{"compound": "orthorhombic Ru2Rh", "space_group": "Cmcm", "method": "PW91", "D(E) averaged from about 0.2 eV below to about 0.2 eV above E_F [states/eV per atom]": 0.893}
{"compound": "cubic Na3AgO", "space_group": "Pm-3m", "system": "(001) in-plane biaxial strain of -2.4%, no out-of-plane cell relaxation", "method": "HSE06@PBE", "calculated E_g [eV]": 0.4}
{"compound": "Ta4NbC5", "space_group": "P-6m2", "system": "on the lattice of Ta4NbN5", "method": "r2SCAN", "calculated E_g [eV]": 0.0}
{"compound": "L10 AuCu", "space_group": "P4/mmm", "method": "LDA", "formation enthalpy [eV per atom]": -0.1, "expt.": "formation enthalpy = -18 kJ/mol, or -0.0932 eV per atom (at 320 K, by liquid tin solution calorimetry)"}
{"compound": "RuFeO3", "space_group": "R3m", "method": "PET-OMat-S (machine-learned potential)", "V/N [Å³/atom]": 13}
{"compound": "tetragonal Li2SnWO6", "space_group": "P4/m", "system": "external pressure of 2.5 GPa", "method": "HSE06", "calculated E_g [eV]": 3.5}
{"compound": "orthorhombic In4N3As", "space_group": "Pmm2", "method": "PBE", "remark": "doubtful: the k-mesh, or the interpolation on it, may be too coarse", "D(E) averaged from about 0.2 eV below to about 0.2 eV above E_F [states/eV per atom]": 0.110}
{"compound": "Li2SrGeS4", "space_group": "I-42m", "system": "-0.8% biaxial strain in the (001) plane", "method": "GLLB-SC", "orientationally averaged effective hole mass (harmonic average) [m₀]": 0.845}
{"compound": "trigonal AgIn", "space_group": "P3m1", "system": "+1.6% axial strain in the [0001] direction", "method": "r2SCAN", "unit cell dimension a [Å]": 3.194, "length of lattice vector c [Å]": 9.591, "density ρ [g/cm^3]": 8.728, "mean nearest-neighbour distance [Å]": 2.920, "shortest bond length from In to its first coordination sphere [Å]": 2.982, "maximum first-shell In–neighbour separation r_max [Å]": 3.284}
{"compound": "gray selenium (Se)", "system": "+3.6% (11-20) biaxial strain", "method": "PBE+D3(BJ)", "calculated E_g [eV]": 0.2, "expt.": "unstrained Se (P3121): band gap = 1.85 eV (300 K)"}
{"compound": "YAlO3", "space_group": "R32", "system": "+2% biaxial strain in the (0001) plane", "method": "GW (G₀W₀@PBE)", "calculated min. direct gap [eV]": 5.596}
{"compound": "trigonal CaMn2PAs", "space_group": "P3m1", "system": "external pressure of 4 GPa", "method": "PBE", "largest local magnetic moment (spin contribution) [Bohr magnetons]": 3.227}
{"compound": "tetragonal Ti3Ta3C4N2", "space_group": "P4mm", "system": "+1.2% [110]/[001] shear strain", "method": "PBE", "D(E) averaged from about 0.4 eV below to about 0.4 eV above E_F [states/eV per atom]": 0.358, "strain energy E_s [meV atom⁻¹]": 0.821, "σ_shear [GPa]": 2.034}
{"compound": "trigonal HfWTaC3", "space_group": "P3m1", "method": "PET-OMAD-S (machine-learned potential)", "remark": "without LO-TO splitting", "highest phonon wavenumber at q = 0 (without LO–TO splitting) [cm^-1]": 689}
{"compound": "rhombohedral YTlO3", "space_group": "R32", "method": "r2SCAN+D3(BJ)", "orientationally averaged effective hole mass (harmonic average) [m₀]": 1.855, "Voigt–Reuss–Hill shear modulus [GPa]": 43.87, "modulus of elasticity (Hill average) [GPa]": 119.4, "elastic constant C11 [GPa]": 233.0, "elastic constant C12 [GPa]": 136.3}
{"compound": "spinel CdAl2O4", "space_group": "Fd-3m", "method": "PBEsol", "remark": "without LO-TO splitting", "highest phonon wavenumber at q = 0 (without LO–TO splitting) [cm^-1]": 763}
{"compound": "tetragonal ordered AgTa0.5Nb0.5O3", "space_group": "P4/mmm", "method": "PBE0@PBE", "calculated min. direct gap [eV]": 4.103}
{"compound": "tetragonal ordered SnZr0.5Ti0.5O3", "space_group": "P4/mmm", "system": "lattice parameters set to Pb2ZrTiO6 values", "method": "PBEsol", "lowest optical phonon frequency at Γ (imaginary shown as negative) [cm^-1]": -220.3}
{"compound": "PbTi2SiO6", "space_group": "P4mm", "method": "MACE-MPA-0 (machine-learned potential)", "formation enthalpy [eV per atom]": -2.4}
{"compound": "tetragonal Ba2RuTaO6", "space_group": "P4/mmm", "method": "PBEsol", "V/N [Å³/atom]": 13}
{"compound": "monoclinic ordered Sn0.5Ge0.5C", "space_group": "Cm", "system": "+0.5% (001) biaxial strain", "method": "optB88-vdW", "calculated min. direct gap [eV]": 1.824}
{"compound": "cubic potassium hexaiodotellurate(IV)", "space_group": "Fm-3m", "method": "vdW-DF", "remark": "doubtful: it includes the strain energy of another functional's geometry", "formation enthalpy [eV per atom]": -1.1}
{"compound": "NaCuPdH4", "space_group": "I-4m2", "method": "PBE", "density ρ [g/cm^3]": 4.523, "mean nearest-neighbour distance [Å]": 1.841, "unit cell dimension a [Å]": 4.952, "length of lattice vector c [Å]": 5.898, "average distance from the Cu site to its 8 nearest neighbors [Å]": 2.291}
{"compound": "orthorhombic ordered Hf0.5Ti0.5Si", "space_group": "Cmmm", "system": "external pressure of 5 GPa", "method": "PBEsol", "remark": "doubtful", "average Fermi velocity [10⁵ m/s]": 4.344}
{"compound": "monoclinic TaNbSe5", "space_group": "P2/m", "method": "LDA", "remark": "doubtful: it includes the strain energy of another functional's geometry", "formation enthalpy [eV per atom]": -0.3}
{"compound": "CsCl-type nickel monoaluminide", "method": "rev-vdW-DF2", "incompressibility [GPa]": 164, "expt.": "bulk modulus = 166 GPa"}
{"compound": "fcc elemental ruthenium", "method": "PBE", "D(E) averaged from about 0.2 eV below to about 0.2 eV above E_F [states/eV per atom]": 1.058, "average Fermi velocity [10⁵ m/s]": 6.930, "Voigt–Reuss–Hill shear modulus [GPa]": 180.9, "modulus of elasticity (Hill average) [GPa]": 455.0, "elastic constant C11 [GPa]": 469.3, "elastic constant C12 [GPa]": 234.7, "expt.": "Ru (P63/mmc): Young's modulus = 411.88 GPa; Ru (hcp, P63/mmc): shear modulus = 173 GPa"}
{"compound": "hexagonal mercury monoxide", "system": "+1.5% axial strain in the [1-100] direction", "method": "PBE+D3(BJ)", "remark": "doubtful", "mean nearest-neighbour distance [Å]": 2.070, "shortest bond length from O to its first coordination sphere [Å]": 2.070, "maximum first-shell O–neighbour separation r_max [Å]": 2.071}
{"compound": "1T-SnSe2", "space_group": "P-3m1", "method": "PBE+D3(BJ)", "incompressibility [GPa]": 34}
{"compound": "trigonal ordered Sn0.25Ge0.75", "space_group": "P-3m1", "system": "(0001) in-plane biaxial strain of +4.5%, no out-of-plane cell relaxation", "method": "PW91", "calculated E_g [eV]": 0.0}
{"compound": "rhombohedral ordered AlAs0.125P0.375Sb0.5", "space_group": "R3m", "system": "external pressure of 1.5 GPa", "method": "PBEsol", "unit cell dimension a [Å]": 8.190, "length of lattice vector c [Å]": 20.18, "density ρ [g/cm^3]": 3.700, "mean nearest-neighbour distance [Å]": 2.444, "shortest bond length from P to its first coordination sphere [Å]": 2.365, "maximum first-shell P–neighbour separation r_max [Å]": 2.457}
{"compound": "monoclinic GeSi2N4", "space_group": "Pm", "system": "-1% (100) biaxial strain", "method": "GFN1-xTB (tight binding)", "calculated min. direct gap [eV]": 4.227}